First-principles data

Q: What does DFT (PBEsol) give for a Va(Ti)⁰ center in rutile O₂Ti (P4₂/mnm) (24-atom simulation cell)?
A: The theoretical widest gap near the Fermi level is 1.677 eV and the theoretical gap between filled and empty levels is 0.019 eV.
Experiment gives undoped O2Ti (rutile, P42/mnm) a band gap of 3.0 eV (direct).

Q: What does RPBE give for Al₃Ga₂N₆Sc (Cm)?
A: The theoretical widest gap near the Fermi level is 3.230 eV and the theoretical gap between filled and empty levels is 3.230 eV.

Q: What does HSE06+D4 give for an In(P)⁰ center (site 5 of 6) in AlGa₃In₂P₆ (P3m1) (36-atom simulation cell) (remark: doubtful: the moment doesn't fit the electron count, so bands are partly filled on this k-mesh)?
A: The theoretical widest gap near the Fermi level is 0.450 eV, the theoretical gap between filled and empty levels is 0.000 eV, the net spin moment of the cell is 1 μB and the largest spin moment on one atom is 0.094 μB.

Task: estimate the HSE06 hybrid DFT result for a Va(La)⁰ center (site 2 of 2) in Cl₂La₂P₂Sr (Cc) (28-atom simulation cell).
Answer: theoretical widest gap near the Fermi level 1.069 eV, theoretical gap between filled and empty levels 0.389 eV, net spin moment of the cell 1 μB and largest spin moment on one atom 0.108 μB

Task: estimate the PBE+D4 result for a neutral Cl-on-As antisite in Ca2AsCl (P3m1) (under +1.5% of biaxial strain in the (0001) plane (on the ordered crystal's own axes), 36-atom cell) (remark: doubtful).
Answer: theoretical widest gap near the Fermi level 1.466 eV

Q: What does AM05 give for a Li(Zn) center in ordered Mg₀.₅Zn₀.₅O (R3̄m) (1 out of 7)?
A: The theoretical widest gap near the Fermi level is 3.052 eV and the theoretical gap between filled and empty levels is 0.000 eV.
In the lab, Mg0.5Zn0.5O (alloy, P63mc) shows a band gap of 4.5 eV (film).

Task: estimate the PBE0@PBE result for ordered Hf₀.₇₅Zr₀.₂₅O₂ (Amm2).
Answer: theoretical widest gap near the Fermi level 7.123 eV and theoretical gap between filled and empty levels 7.123 eV

Q: What does DFT (PBEsol) give for a Va(O)⁰ center (site 3 of 3) in ordered Ge₀.₂₅Si₀.₇₅O₂ (Cmmm) (24-atom simulation cell)?
A: The theoretical widest gap near the Fermi level is 3.526 eV and the theoretical gap between filled and empty levels is 3.526 eV.

Q: What does DFT (PBE) give for ordered MgSn₀.₅Ge₀.₅O₃ (R3)?
A: The theoretical widest gap near the Fermi level is 3.262 eV and the theoretical gap between filled and empty levels is 3.262 eV.

Task: estimate the DFT (PBE) result for In3AlP3As (Pm).
Answer: theoretical widest gap near the Fermi level 0.807 eV and theoretical gap between filled and empty levels 0.807 eV

Q: What does HSE06 hybrid DFT give for Cl substituting for S in MoSSe (P-3m1) (1 in 8)?
A: The theoretical widest gap near the Fermi level is 0.485 eV, the theoretical gap between filled and empty levels is 0.000 eV, the net spin moment of the cell is 1 μB and the largest spin moment on one atom is 0.345 μB.
In the lab, MoSSe (Janus 1H monolayer, P3m1) shows an optical gap of 1.75 eV (monolayer, 77 K, photoluminescence).

Task: estimate the DFT-LDA result for a Sᵢ⁰ center in Pb₃SSe₂ (Immm) (30-atom simulation cell).
Answer: theoretical widest gap near the Fermi level 0.261 eV and theoretical gap between filled and empty levels 0.261 eV

Q: What does HSE06 hybrid DFT give for rock salt PbS?
A: The theoretical widest gap near the Fermi level is 0.807 eV and the theoretical gap between filled and empty levels is 0.807 eV.
Measurements on it find a band gap of 0.41 eV (cubic, 298 K).

Q: What does DFT (PBEsol) give for Au substituting for Zn (next to 3 S and 1 Se) in CdZn2S2Se (P3m1) (1 in 8)?
A: The theoretical widest gap near the Fermi level is 0.911 eV and the theoretical gap between filled and empty levels is 0.000 eV.

Task: estimate the HSEsol result for a Ga(Te)⁰ center in a sheet of GaTe (36-atom simulation cell) (remark: doubtful: the k-mesh, or the interpolation on it, may be too coarse).
Answer: theoretical widest gap near the Fermi level 0.960 eV

Task: estimate the r2SCAN meta-GGA result for a H(O) center (site 3 of 6) in ordered Al₁.₅Ga₀.₅O₃ (Cm) (1 out of 24).
Answer: theoretical widest gap near the Fermi level 4.588 eV and theoretical gap between filled and empty levels 0.000 eV
Measurements on Al1.5Ga0.5O3 (alloy, R-3c) find a band gap of 7.88 eV (film, XPS energy-loss onset).